DFT results

HfGa2Al3 (P-4m2) | DFT-r2SCAN (remark: without LO-TO splitting) | highest Γ-point phonon frequency 322 cm^-1
GaPdLaCa (F-43m, cubic) | DFT-HSE06 (remark: without LO-TO splitting) | highest Γ-point phonon frequency 178 cm^-1
K2NiF4-type calcium orthosilicate, +2.4% uniaxial strain along [110], other dimensions held | DFT-PBEsol (remark: without LO-TO splitting) | highest Γ-point phonon frequency 703 cm^-1
Ag2HPS4 (P1, triclinic) | DFT-r2SCAN (remark: without LO-TO splitting) | highest Γ-point phonon frequency 2552 cm^-1
zircon lutetium vanadate, +2% uniaxial strain along [110], other dimensions held | DFT-r2SCAN (remark: without LO-TO splitting) | highest Γ-point phonon frequency 906 cm^-1 [lab value: unstrained LuVO4 (I41/amd): highest zone-centre phonon 899 cm⁻¹ (Raman)]
GaIn3P2Sb2 (Pmm2, orthorhombic) | optPBE-vdW (remark: without LO-TO splitting) | highest Γ-point phonon frequency 284 cm^-1
Ge7Si (Cm, monoclinic), +6.75% shear strain between [100] and [010] | MACE-MPA-0 (machine-learned potential) (remark: without LO-TO splitting) | highest Γ-point phonon frequency 347 cm^-1
Cd4S3Te (P-4m2, tetragonal) | DFT-PBEsol (remark: without LO-TO splitting) | highest Γ-point phonon frequency 271 cm^-1
In2GaNaCl6 (R-3, rhombohedral) | DFT-r2SCAN (remark: without LO-TO splitting) | highest Γ-point phonon frequency 296 cm^-1
Hf2Ge (I4/mcm, tetragonal), +0.5% uniaxial strain along [110] | DFT-HSE06 (remark: without LO-TO splitting) | highest Γ-point phonon frequency 252 cm^-1
Al3CoRh2 (P-3m1, trigonal) | DFT-PBEsol (remark: without LO-TO splitting) | highest Γ-point phonon frequency 350 cm^-1
CaRbCsCl4 (I4mm, tetragonal) | PET-OMat-S (machine-learned potential) (remark: without LO-TO splitting) | highest Γ-point phonon frequency 261 cm^-1
Al2Pd (Fm-3m, cubic) | PET-OMAD-S (machine-learned potential) (remark: without LO-TO splitting) | highest Γ-point phonon frequency 278 cm^-1
Cu2Au2Ag (C2/c), +1.5% biaxial strain in the (001) plane | EAM (force field) (remark: without LO-TO splitting) | highest Γ-point phonon frequency 198 cm^-1
Ti4AuInN2 (P-6m2) | PET-OMat-S (machine-learned potential) (remark: without LO-TO splitting) | highest Γ-point phonon frequency 588 cm^-1
Mg2SeTe (I-42d, tetragonal), at 4.5 GPa | DFT-PBEsol (remark: without LO-TO splitting) | highest Γ-point phonon frequency 333 cm^-1
O (oxygen) (P4_2/mnm, tetragonal), at 1.5 GPa | DFT (LDA) (remark: without LO-TO splitting) | highest Γ-point phonon frequency 1611 cm^-1
AlHgSBr (P3m1, trigonal) | DFT (LDA) (remark: without LO-TO splitting) | highest Γ-point phonon frequency 513 cm^-1
AlIn3O6 (P-6m2, hexagonal) | DFT-r2SCAN (remark: without LO-TO splitting) | highest Γ-point phonon frequency 763 cm^-1
SrSiF (R-3m, rhombohedral) | DFT-r2SCAN (remark: without LO-TO splitting) | highest Γ-point phonon frequency 410 cm^-1
Al4Ga2P3N3 (P3m1, trigonal) | PET-MAD-S 1.6 (machine-learned potential) (remark: without LO-TO splitting) | highest Γ-point phonon frequency 752 cm^-1
Al2Co3Ge2 (Immm, orthorhombic), -1% biaxial strain in the (100) plane | DFT-r2SCAN (remark: without LO-TO splitting) | highest Γ-point phonon frequency 406 cm^-1
Au3Pt (C2/m, monoclinic) | optB88-vdW (remark: without LO-TO splitting) | highest Γ-point phonon frequency 169 cm^-1
SICl (P1, triclinic), on the lattice of SeICl | rVV10 (remark: without LO-TO splitting) | highest Γ-point phonon frequency 425 cm^-1
InGa3PSb3 (P3m1), +2% uniaxial strain along [0001], other dimensions held | DFT-PBEsol (remark: without LO-TO splitting) | highest Γ-point phonon frequency 319 cm^-1
ZrHgCu2Se2Te2 (Fmm2, orthorhombic) | DFT-r2SCAN (remark: without LO-TO splitting) | highest Γ-point phonon frequency 256 cm^-1
NiV2 (Fmmm, orthorhombic), +2% biaxial strain in the (010) plane | DFT-HSE06 (remark: without LO-TO splitting) | highest Γ-point phonon frequency 296 cm^-1
Nb2Mg2S7 (C2/m, monoclinic) | DFT-r2SCAN (remark: without LO-TO splitting) | highest Γ-point phonon frequency 449 cm^-1
HfGeO4 (I-4m2) | DFT-r2SCAN (remark: without LO-TO splitting) | highest Γ-point phonon frequency 750 cm^-1
AuAsCO (P2_1/m, monoclinic) | rVV10 (remark: without LO-TO splitting) | highest Γ-point phonon frequency 1898 cm^-1
GaAg2Ca3 (P4/mmm, tetragonal) | DFT-HSE06 (remark: without LO-TO splitting) | highest Γ-point phonon frequency 164 cm^-1
MnCrCaP2 (I-4m2, tetragonal), +3% biaxial strain in the (100) plane, other dimensions held | DFT-r2SCAN (remark: doubtful; without LO-TO splitting) | highest Γ-point phonon frequency 366 cm^-1